body-centered tetragonal indium metal; rev-vdW-DF2; cell volume per atom: 26.8 Å³/atom; vs experimental value: volume = 26.02 Å³/atom (diffraction)
Nb2WB6 (R-3m); AM05; cell volume per atom: 8.9 Å³/atom